Zr5Al2C3 (R-3m) | r²SCAN | average Bader charge of Zr 1.67 e | average Bader charge of Al -0.95 e | average Bader charge of C -2.14 e
Hf₂Pd₃Zn₂ (C2/m) | r²SCAN | V_zz at the Hf nucleus 18.6 ×10²¹ V/m² | electric field gradient asymmetry η at the hafnium nucleus 0.11 | Hf quadrupolar coupling constant C_Q (absolute value) 1516 MHz | highest NQR transition frequency for Hf 325 MHz | V_zz at the Zn nucleus -3.98 ×10²¹ V/m² | electric field gradient asymmetry η at the zinc nucleus 0.42
Ag3Al7 (P-1) | r²SCAN | unscreened plasma frequency 8.08 eV | √⟨v_F²⟩ 11.6 ×10⁵ m/s | bulk resistivity × electron mean free path 9.26 ×10⁻¹⁶ Ω m² | plasma frequency along the direction where it is lowest 7.13 eV | ω_p,max 8.66 eV | ρλ product along the best axis 8.22 ×10⁻¹⁶ Ω m²
AlFe (Cm) | r²SCAN | largest local spin moment inside an integration sphere 2.71 Bohr magnetons [expt.: AlFe (Pm-3m): ordered moment = 0 μB (for Fe)]
CrSiZr (I4/mmm) | r²SCAN | C_abs/V of a small sphere in water (400–700 nm) 15 μm²/μm³ | C_abs/V of a small sphere in water (700–1350 nm) 5.0 μm²/μm³
AgSc₅ (P4/mmm) | r²SCAN | ε_2 at 0.5 eV excluding the intraband (Drude) term 39 | ε_2 at 0.75 eV excluding the intraband (Drude) term 29 | ε_2 at 1 eV excluding the intraband (Drude) term 28 | ε_2 at 1.25 eV excluding the intraband (Drude) term 24 | ε_2 at 1.5 eV excluding the intraband (Drude) term 19 | ε_2 at 2 eV excluding the intraband (Drude) term 13
Al₄Sr₃Zn₄ (I4̄3m) | r²SCAN | 450 nm reflectance 55 % | 550 nm reflectance 60 % | 633 nm reflectance 61 % | 650 nm reflectance 61 %
Mg₂PtSrZn (I4mm) | r²SCAN | Mg quadrupolar coupling constant C_Q (absolute value) 5.20 MHz | highest NQR transition frequency for Mg 1.45 MHz | V_zz at the Zn nucleus -6.50 ×10²¹ V/m² | electric field gradient asymmetry η at the zinc nucleus 0.00 | Zn quadrupolar coupling constant C_Q (absolute value) 19.2 MHz | highest NQR transition frequency for Zn 5.76 MHz
GeIrMn₂ (P4/mmm) | r²SCAN | Ge quadrupolar coupling constant C_Q (absolute value) 11.7 MHz | highest NQR transition frequency for Ge 1.96 MHz
Rb2In2As2O (C2/m) | r2SCAN+SOC | spin-splitting energy ΔE (VB) 0.00 meV | spin-splitting parameter α of the valence band 0.00 eV Å | conduction band spin-splitting energy 0.00 meV | conduction-band spin-splitting coefficient α 0.00 eV Å
BaY2PtO5 (P4/mbm) | r²SCAN | r2SCAN band gap without spin-orbit coupling 3.11 eV
type III GdKO₁₂P₄ | r²SCAN | E_f -2.65 eV atom⁻¹